BCl3 (P63/m): calculated and measured properties

### Volume
| source | value | notes |
|---|---|---|
| measured | 26.21 Å³/atom | diffraction |
| r2SCAN+D3(BJ)-ATM | 25.84 Å³/atom | calculated |
| r2SCAN | 27.75 Å³/atom | calculated |
| r2SCAN+D3(BJ) | 25.59 Å³/atom | calculated |
| HSE06+D3 | 26.23 Å³/atom | calculated |
| optB86b-vdW | 25.14 Å³/atom | calculated |
| r2SCAN+rVV10 | 24.8 Å³/atom | calculated |
| PBEsol+D3(BJ) | 24.3 Å³/atom | calculated |
| PBEsol+D3 | 23.51 Å³/atom | calculated |
| PET-OMat-S+D3(BJ) (machine-learned potential) | 26.75 Å³/atom | calculated |
| WC | 24.44 Å³/atom | calculated |
| PET-MAD-S 1.6 (machine-learned potential) | 24.16 Å³/atom | calculated |
| rVV10 | 24.62 Å³/atom | calculated |
| rev-vdW-DF2 | 25.39 Å³/atom | calculated |
| vdW-DF3-opt2 | 24.33 Å³/atom | calculated |

### Lattice constant a
| source | value | notes |
|---|---|---|
| measured | 6.14 Å | BCl3 type, 90 K |
| measured | 6.08 Å | diffraction |
| r2SCAN | 8.815 Å | calculated |
| HSE06+D3 | 6.255 Å | calculated |

### Lattice constant c
| source | value | notes |
|---|---|---|
| measured | 6.55 Å | BCl3 type, 108 K |
| HSE06+D3 | 6.827 Å | calculated |
| r2SCAN | 2.886 Å | calculated |